Simulation summary

## Mg6SSe5 [C2/m], (010) surface, 5.7 Å film
DFT (r2SCAN) results
calculated minimum direct band gap: 0.794 eV

## SnGe$_2$SeTe$_2$(010) slab [Cm], film thickness 6.3 Å
HSE03 results
remark: doubtful: the k-mesh, or the interpolation on it, may be too coarse
calculated minimum direct band gap: 0.765 eV

## KSbF$_6$ [Fm$\bar{3}$m]
HSE06@PBE results
calculated minimum direct band gap: 7.835 eV

## La2Ti2O7, (110) film, about 12 Å thick (on the ordered crystal's own axes)
hybrid DFT (HSE06) results
calculated minimum direct band gap: 5.487 eV

## InGeS$_3$ [P$\bar{3}$1m], 2D sheet, number of layers: 2
HSE06+D3 results
calculated minimum direct band gap: 2.921 eV

## Ba$_5$SSe$_4$(100) slab [Immm], film thickness 6.9 Å
hybrid DFT (HSE06) results
calculated minimum direct band gap: 1.900 eV

## InLiK$_2$As$_2$(010) slab [Cmce], film thickness 7.8 Å
hybrid DFT (HSE06) results
calculated minimum direct band gap: 1.009 eV

## La2S3 [C2/m], (010) surface, 18.9 Å film
DFT (PBEsol) results
calculated minimum direct band gap: 2.155 eV
observed: bulk La2S3 (γ, Th3P4-defect structure, I-43d): optical gap 2.9 eV

## AlGaSc$_2$N$_4$ [C2/m]
EV93 results
calculated minimum direct band gap: 1.823 eV

## GaIn$_3$ScN$_5$(100) slab [Imm2], film thickness 5.2 Å
DFT (r2SCAN) results
remark: doubtful: the gap is so narrow that the bands may be crossed or inverted
calculated minimum direct band gap: 0.292 eV

## ZnCaAs [C2/m]
HSE12s results
calculated minimum direct band gap: 1.182 eV
direction-averaged hole mass m$_h$ (harmonic mean): 0.616 m₀

## GeSiO$_4$(001) slab [P$\bar{4}$2$_1$m], film thickness 16.7 Å
r2SCAN+D3(BJ) results
calculated minimum direct band gap: 1.647 eV

## Rb$_3$BAs$_2$ [C2/c]
hybrid DFT (HSE06) results
calculated minimum direct band gap: 2.367 eV

## Ge4Se3Te [P21/m], sheet, 1 layer
DFT (r2SCAN) results
calculated minimum direct band gap: 1.333 eV

## Hg$_4$MgSeTe$_4$(100) slab [Imm2], film thickness 4.6 Å
hybrid DFT (HSE06) results
calculated minimum direct band gap: 2.037 eV

## NbRhO$_4$ [P2/c]
HISS results
calculated minimum direct band gap: 3.154 eV
direction-averaged hole mass m$_h$ (harmonic mean): 1.373 m₀

## Zn$_3$MgSeTe$_3$(010) slab [Cm], film thickness 6.4 Å
DFT (PBEsol) results
calculated minimum direct band gap: 2.173 eV

## Ti$_5$Se$_4$(001) slab [I4/m], film thickness 3.4 Å
hybrid DFT (HSE06) results
remark: doubtful: the gap is so narrow that the bands may be crossed or inverted
calculated minimum direct band gap: 0.062 eV

## GaTlO$_2$(010) slab [Ima2], film thickness 4.0 Å
HISS results
calculated minimum direct band gap: 3.643 eV

## TaInO$_4$(100) slab [Cmmm], film thickness 10.1 Å
HISS results
calculated minimum direct band gap: 1.842 eV

## Al$_3$GaInSb$_5$(010) slab [Cm], film thickness 8.8 Å
HSE03 results
calculated minimum direct band gap: 1.162 eV

## CsLiTlBi [R3m]
optB88-vdW results
calculated minimum direct band gap: 0.838 eV

## Cd$_5$Se$_3$Te$_2$(010) slab [R3m], film thickness 6.6 Å
hybrid DFT (HSE06) results
calculated minimum direct band gap: 2.228 eV
observed: CdSe0.6Te0.4 (hexagonal, P63mc): band gap 1.55 eV (film, optical absorption)

## GeTe2 [C2/c], (001) surface, 17.2 Å film
HSE12s results
calculated minimum direct band gap: 1.079 eV